Calculated properties

At the SevenNet-l3i5 (machine-learned potential) level, Va_{Sb}^{0} in AlBNSb [R3m] (28-atom host supercell, chemical potentials taken from the elemental phases) shows a formation energy of -0.23 eV. At the DFT-PBE level, R-Nb2O5 shows a shortest distance between two atoms of 1.758 Å. At the rev-vdW-DF2 level, an ordered Hf0.5Ti0.5N(0 1 0) slab [Pmmn] (8.8 Å slab) shows a work function of 2.72 eV. At the DFT (LDA) level, N_{i}^{0} in ordered Sc0.5In0.5N [Pm] (24-atom host supercell, chemical potentials taken from the elemental phases) (remark: doubtful: it includes the strain energy of another functional's geometry) shows a formation energy of 2.12 eV. At the PW91 level, AgBa2Sb [Fm-3m] (remark: doubtful: it includes the strain energy of another functional's geometry) shows a formation energy of -0.73 eV per atom. At the DFT-PBEsol level, a N2TaV(1 0 0) slab [Imm2] (4.3 Å slab) shows a mean distance to the nearest neighbour of 2.013 Å, a distance between the film's outermost nuclei of 2.771 Å and a shortest distance between two atoms of 1.954 Å. According to DFT-PBE, a C2NZr3(10-10) slab [P-31m] (14.6 Å slab) (remark: doubtful: it includes the strain energy of another functional's geometry) has a surface energy of 2.83 J/m². At the AM05 level, Cd_{Al} in rhombohedral perovskite AlLaO3 (1 of 8 replaced) shows a calculated widest gap near the Fermi level of 4.098 eV and a calculated gap between filled and empty levels of 0.000 eV. Measurements on undoped AlLaO3 (perovskite, R-3c) find a band gap of 5.6 eV. At the DFT-PBEsol level, an ordered WGe0.5Si1.5(0 1 0) slab [Amm2] (9.1 Å slab) shows a surface energy of 2.35 J/m². At the DFT-PBE level, ordered TiNiSn0.5Si0.5 [Pmn2_1] shows a formation energy of -0.53 eV per atom. At the HSE06@PBE level, an ordered Cd0.5Hg0.5S(1 0 0) slab [Pmn2_1] (6.3 Å slab) shows an ionization potential of 6.59 eV. According to DFT-r2SCAN, Cs2F6Pt [Fm-3m] has a mean electronic relative permittivity of 2.235, a long-wavelength refractive index (mean over directions) of 1.495 and a birefringence (extraordinary less ordinary index) of 0.000. Experimentally, Cs2F6Pt (P-3m1) has a refractive index of 1.568 (powder, at 589 nm, in the basal plane, grain immersion in white light). At the SCAN level, an ordered YSc0.5In0.5N2(1 1 0) slab [P4mm] (11.9 Å slab) shows an ionization potential of 3.63 eV. At the DFT-PBE level, Cd4Mg2S3Se3 [P-3m1] shows a lattice constant a of 3.905 Å and a lattice constant c of 19.30 Å. According to DFT-r2SCAN, Cl_{O} (site 1 of 2) in CaMo2O8Pb [I-4] (Cl doping level: 12.5%) has a lattice constant a of 5.498 Å, a lattice constant c of 12.46 Å, a mean distance from the doped site to its nearest neighbour of 2.438 Å and a change in volume per atom of 11.92 %. According to DFT (LDA), the (110) surface of Co [Fm-3m] (3.7 Å film) has a net magnetic moment of 1.75 μB per atom. According to PET-OMAD-S (machine-learned potential), As_{Sb}^{0} (site 4 of 5) in Al3AsIn3Sb5 [Pm] (24-atom host supercell, chemical potentials taken from the elemental phases) has a formation energy of -0.32 eV. At the DFT (LDA) level, an ordered Nb0.5Ta0.5Mo(1 1 0) slab [Fm-3m] (4.5 Å slab) shows a density of states within about 0.2 eV of the Fermi level of 1.416 states/eV per atom. At the DFT-PBE level, cubic AsBaPt shows a lattice constant a of 6.822 Å, a density of 8.520 g/cm³, a mean distance to the nearest neighbour of 2.757 Å and a shortest distance between two atoms of 2.472 Å. Experiment gives AsBaPt (P213) a = 6.716 Å (SrSi2-type derivative). At the MACE-MPA-0 (machine-learned potential) level, Mg2HfTiO6 [P4/mmm] shows a formation energy of -2.69 eV per atom. At the PBE+D3(BJ) level, a sheet of Mo2S3Se [Cm] (4 layers) (remark: doubtful) shows an ionization potential of 5.66 eV. According to DFT-PBE, SnSiO4 [P-421m] has a volume of 10.2 Å³ per atom. According to DFT-PBEsol, an alpha-Bi(0001) slab (7.8 Å slab) has a density of states within about 0.2 eV of the Fermi level of 0.175 states/eV per atom. At the PBE+D3(BJ) level, O_{N} (site 2 of 2) in β-N4Sn3 (1 of 16 replaced) (remark: doubtful: it includes the strain energy of another functional's geometry) shows a substitution energy of -2.35 eV.